Computed values

## TaBe3B in Pm-3m
r²SCAN results
density: 7.39 g/cm3
density of states at the Fermi level: 0.376 per eV per atom

## KRbSiF6 in No. 216
r²SCAN results
low-frequency dielectric constant: 5.2

## Ba2FeNbO6 (barium ferroniobate) in No. 123
r²SCAN results
density: 6.43 g/cm3
energy above the convex hull of competing phases: 9 meV per atom

## SnMg2Ba2N4 in No. 72, temperature: 300, bands: hse06, carriers: electrons, doping: 19
phonons at Γ and the response to a field (r2SCAN) results
zero-frequency dielectric constant ε(0) given to AMSET: 45.7
effective polar optical phonon energy: 29 meV

## YCu in Pm-3m
r²SCAN results
average volume per atom: 20.8 Å³ per atom

## ZrCs2SeCl4 in No. 123
HSE results
calculated energy band gap: 2.97 eV

## Pb2Ba3Br10 in No. 62
r2SCAN+rVV10 results
total magnetic moment per atom: 0.00 μB per atom

## Pr4Sc5Rh7O24 in P1
r²SCAN results
formation energy per atom: -2.47 eV/atom

## Pd2CaSrN2 in No. 47
r2SCAN+rVV10 results
maximum Drude plasma frequency: 7.90 eV
plasma frequency anisotropy ω_p,max/ω_p,mid: 6.1

## Mg3B2 in No. 194
r²SCAN results
optical transmission window width above the lowest-energy plasmon: 0.00 eV
lowest principal plasma energy: 4.68 eV

## Bi2Pd3S2 in No. 12
r2SCAN+rVV10 results
charge-current spin polarization P_j (majority spin positive): 0.0 %
rms group velocity of electrons at the Fermi energy: 6.05 10⁵ m/s
lowest Drude plasma frequency in any crystal direction: 2.88 eV
resistivity–mean free path product: 24.9 10⁻¹⁶ Ω m²
resistivity × electron MFP, best axis: 19.1 10⁻¹⁶ Ω m²
resistivity–mean free path product along the least favorable axis: 37.6 10⁻¹⁶ Ω m²

## PaTaTc2 in Fm-3m
r²SCAN results
average volume per atom: 17.9 Å³ per atom

## Mg3In in I4/mmm
r2SCAN, for the best-conducting or the mean polarisation results
lowest plasmon energy for the electric field along the most conductive direction or averaged over directions: 11.53 eV

## Cs3GaWO6 in P1
r²SCAN results
formation energy per atom: -2.19 eV/atom

## Rh6YSi4 in No. 187
anisotropic Eliashberg theory in PBEsol results
T_c (aniso. Eliashberg): 0.0 K

## YSe (yttrium monoselenide) in No. 194
r²SCAN results
total magnetic moment per atom: 0.00 μB per atom

## ThNCl in P4/nmm
r²SCAN results
formation energy per atom: -2.44 eV/atom

## Ruddlesden-Popper Zr2Ba3S7 in No. 139
r2SCAN+rVV10 results
remark: without LO-TO splitting
highest optical phonon frequency at Γ: 382 1/cm

## VNbO5 in No. 11
r2SCAN+D4 results
formation energy per atom: -2.69 eV/atom

## Sn2K2O3 in No. 155
r²SCAN results
average volume per atom: 21.3 Å³ per atom
experiment: Sn2K2O3 (R-3m): volume = 21.28 Å³/atom (diffraction)

## LiCsTeO3 in No. 160
r2SCANh results
formation energy per atom: -1.60 eV/atom

## RhLaSi in No. 198
phonons alone in PBEsol, at 300 K results
electron mean free path at 300 K: 4.9 nm

## HfTe in No. 187
GGA-PBEsol results
total magnetic moment per atom: 0.00 μB per atom

## CaGe2O5 in Pbam
r2SCAN, averaged at 300 K results
avg. m_h*: 6.40 m0

## Be4MgS5 in No. 82
r2SCAN, of the electrons alone results
refractive index n: 2.170
optical birefringence: 0.004

## AlBa2Li6 in No. 164
r²SCAN results
density: 2.07 g/cm3
cohesive energy E_c: 1.90 eV/atom

## MgK2Te2 in No. 72
DD-r2SCANH with spin-orbit coupling results
calculated energy band gap: 4.15 eV

## TaI2Br3 in No. 59
HSE results
calculated E_g (direct): 2.83 eV

## Mg2PdSb in F-43m
r²SCAN results
density: 5.86 g/cm3
cohesive energy E_c: 2.74 eV/atom
density of states at the Fermi level: 0.594 per eV per atom

## RbNaO in P-62m
r2SCAN+rVV10 results
calculated energy band gap: 2.07 eV

## Ba2TiSnO6 in Fm-3m
an independent-particle absorption spectrum (r2SCAN, shifted to G0W0's gap) results
Δn(230 nm): 0.000
real refractive index (230 nm): 3.34
calculated blueshift of the optical absorption onset from the electronic band gap: 0.11 eV

## Ti7Fe16AlSi8 in Fm-3m
r²SCAN results
formation energy per atom: -0.48 eV/atom